First-principles data

DFT (PBEsol) predicts that monoclinic NaMgGa8 [C2/m] (remark: doubtful) has a cell length a of 11.93 Å. r2SCAN meta-GGA predicts that spinel MgCo2O4 has a maximum atom-resolved spin moment of 0.000 μB. DFT (PBEsol) predicts that cubic Cu2S [Pn-3m] (ε_biax = +1.5% in the (001) plane) has a volume of 19.5 Å^3/atom. Experiment gives unstrained Cu2S (P43212) a volume of 15.02 Å³/atom (diffraction). DFT-LDA predicts that hexagonal HfNbN2 [P-6m2] (under an applied pressure of 15 GPa) has a near-Fermi-level density of states (DOS, window half-width ≈ 0.2 eV) of 0.316 states/eV per atom and a mean Fermi velocity ⟨vF⟩ of 4.948 10⁵ m/s.